First-principles data

formula & symmetry & case & theory & remark & result & measured \\
\hline
HfSiGe2O8 & C2/m & - & PBEsol & - & theoretical min. direct gap 2.354 eV & - \\
C20H20S2 & P-1 & at 0.5 GPa & SCC-DFTB+LJ (tight binding) & - & theoretical min. direct gap 2.777 eV & - \\
C11H7N & P2_1 & under 1.5 GPa pressure & non-SCC DFTB+LJ (tight binding) & - & theoretical min. direct gap 3.287 eV & - \\
BiLu3O6 & R-3 & - & RS-DDH & - & theoretical min. direct gap 4.264 eV & - \\
CdI2-type SiS2 & - & +6.75% shear, axes [0001] and [11-20] & HSE06+D3 & - & theoretical min. direct gap 2.840 eV; reciprocal of the direction-averaged inverse hole effective mass 0.494 mₑ; strain-induced change in total energy 1.569 meV per atom; shear stress τ 0.412 GPa & - \\
AgRb4I5 & Immm & - & TPSSh & - & theoretical min. direct gap 3.318 eV & - \\
SnLa2SrO6 & R3 & -1% (0001) biaxial strain & HSE06 & - & theoretical min. direct gap 5.554 eV; strain-induced change in total energy 2.544 meV per atom; average in-plane stress (σxx + σyy)/2 (tensile > 0) -2.639 GPa & - \\
V2Sn3S10 & C2/m & on the lattice of V2Sn3Se10 & HSE06+D3(BJ) & - & theoretical min. direct gap 0.630 eV & - \\
C6H16ClN & P31c & at 1 GPa & HSE06+D3(BJ) & - & theoretical min. direct gap 7.715 eV & - \\
C8H10N2O6 & P1 & - & evGW0@r2SCAN & - & theoretical min. direct gap 6.617 eV & - \\
HfSc2MgO6 & R3 & - & DSH & - & theoretical min. direct gap 7.821 eV & - \\
Ta2AlLuO8 & P2 & - & PBE0 & - & theoretical min. direct gap 6.288 eV; 50th-percentile optical transition energy 11.11 eV & - \\
C10H6Tl2F4N4 & C2/m & - & HSE06+D3(BJ) & - & theoretical min. direct gap 2.975 eV & - \\
C6H4ClNO & P2_1 & - & DD-PBE0 & - & theoretical min. direct gap 2.733 eV & - \\
B5H9 & I4mm & - & DD-RSH-CAM & - & theoretical min. direct gap 8.926 eV; 50th-percentile optical transition energy 12.85 eV & - \\
C10H14O4Ni & P-1 & - & CAM-B3LYP & - & theoretical min. direct gap 7.140 eV & - \\
BeHg5S3Se3 & P3m1 & - & PBE0 & - & theoretical min. direct gap 0.890 eV & - \\
CH4N2O & Pnma & - & TASK & - & theoretical min. direct gap 6.895 eV & - \\
BeNa2GeS4 & I-4 & on the lattice of BeAg2GeS4 & HSE06 & - & theoretical min. direct gap 4.515 eV; 50th-percentile optical transition energy 8.102 eV & - \\
Cu2BaSe2 & Pnma & - & HSE06 & - & theoretical min. direct gap 1.753 eV; 50th-percentile optical transition energy 5.464 eV & optical gap = 1.8 eV (roughly, at room temperature, by optical transmission and diffuse reflectance, on a polycrystal) \\
Zn5MgSe4Te2 & P31m & - & r2SCANh & - & theoretical min. direct gap 2.348 eV & - \\
GaNbF8 & Cmmm & - & HSE06+D3 & doubtful: two programs disagree under rev-vdW-DF2 & theoretical min. direct gap 5.588 eV & - \\
Pb7S3SeTe3 & R3m & - & PBEsol & - & theoretical min. direct gap 0.271 eV & - \\
WLiNa2O3Br3 & R3 & - & HSE06 & - & theoretical min. direct gap 3.991 eV & - \\
TlLuTe2 & P63/mmc & on the lattice of CsLuTe2 & LDA & - & theoretical min. direct gap 1.922 eV & - \\
CaSr2BaS4 & Cmmm & - & TPSS & - & theoretical min. direct gap 2.409 eV & - \\
beta-tetrathiafulvalene (C6H4S4) & - & under 4.5 GPa pressure & DSH & - & theoretical min. direct gap 2.832 eV & - \\
Mo3Se4Te2 & P3m1 & under 3 GPa pressure & GW (G0W0 from r2SCAN) & - & theoretical min. direct gap 1.300 eV & - \\
Ge4RuP4 & P1 & uniaxial strain ε = -1.5% along [100] & PBEsol & - & theoretical min. direct gap 1.084 eV & - \\
C2F4 & P2_1/c & under 4 GPa pressure & evGW0@r2SCAN & - & theoretical min. direct gap 9.656 eV & - \\
C6H10N4O & P-1 & - & rVV10 & - & theoretical min. direct gap 3.772 eV & - \\
Sn3O4 & P2_1/c & +1.5% uniaxial deformation along [001], cell otherwise fixed & LDA & - & theoretical min. direct gap 2.078 eV & - \\